Calculated properties

Experimentally, SiO2 (P42/mnm) has an optical gap of 8.75 eV (single crystal, 290 K, optical absorption threshold). With HSEsol, we obtain for silica (Fd-3m, no. 227) a calculated direct band gap of 7.216 eV.

Calculations on ordered Mg₀.₅Zn₀.₅Al₂O₄ (F-43m, no. 216) (at 10 GPa) with HSE06@PBE yield a calculated direct band gap of 6.598 eV.

With HSE06@PBE, we obtain for As₂Ge₂Te₅ (P-3m1, no. 164) (+1% uniaxial strain along [11-20]) (remark: doubtful: the step to a band edge, which was taken from another method's bands, may not hold here) a calculated direct band gap of 0.558 eV.

Calculations on α-quartz BeF2 (P3121) (+2.25% shear strain between [11-20] and [0001]) with GGA-PBEsol yield a calculated direct band gap of 8.318 eV.

With HSE06@PBE, we obtain for perovskite potassium zinc fluoride (Pm-3m, no. 221) (-1% uniaxial strain along [001]) a calculated direct band gap of 7.863 eV.

With HSE, we obtain for ordered In₀.₇₅Al₀.₂₅P₀.₈₇₅As₀.₁₂₅ (P3m1, no. 156) (on the lattice of Ga6Al2P7As) a calculated direct band gap of 2.408 eV.

With GGA-PBEsol, we obtain for I₂OSr₂ (Cmmm, no. 65) a calculated direct band gap of 2.540 eV.

Experiment gives Ga0.5Al1.5O3 (alloy, R-3c) a band gap of 7.88 eV (film, XPS energy-loss onset). With GGA-PBE, we obtain for ordered Ga₀.₅Al₁.₅O₃ (R3, no. 146) (+2.4% biaxial strain in the (0001) plane) a calculated direct band gap of 3.988 eV.

In experiments on unstrained Cu2O (Pn-3m), the band gap is 2.0 eV (bulk). With PBE+D3(BJ), we obtain for cuprite (cuprous oxide) (+3% shear strain between [001] and [110]) a calculated direct band gap of 0.469 eV.

Calculations on CaHf₂O₆Pb (P4/mmm, no. 123) with HSE06@PBE yield a calculated direct band gap of 4.631 eV.

In the lab, Cd0.5Zn0.5S0.5Se0.5 (wurtzite, P63mc) shows a band gap of 2.45 eV (film, 300 K, optical transmission). Calculations on ordered Cd₀.₅Zn₀.₅S₀.₅Se₀.₅ (R3m, no. 160) (+1% biaxial strain in the (0001) plane, other dimensions held) with HSE06@PBE yield a calculated direct band gap of 1.511 eV.

In the lab, AgCl (Fm-3m) shows a smallest direct gap of 5.15 eV (single crystal, direct transition at zone centre). Calculations on silver chloride (P6₃mc, no. 186) with GLLB-SC yield a calculated direct band gap of 2.959 eV.

Calculations on Al₂GaSb₃ (P3m1, no. 156) (at 4 GPa) with HSE06@PBE yield a calculated direct band gap of 1.447 eV.

Calculations on Al₃Ga₂InP₆ (Pm, no. 6) (+1.5% biaxial strain in the (010) plane) with HSE06@PBE yield a calculated direct band gap of 2.095 eV.

Calculations on tetragonal PbTiO3 (P4mm) (+1.2% uniaxial strain along [100]) with GGA-PBEsol yield a calculated direct band gap of 2.181 eV.

Calculations on Cl₄InLi (R-3m, no. 166) (at 2 GPa) with HSE06@PBE yield a calculated direct band gap of 3.902 eV.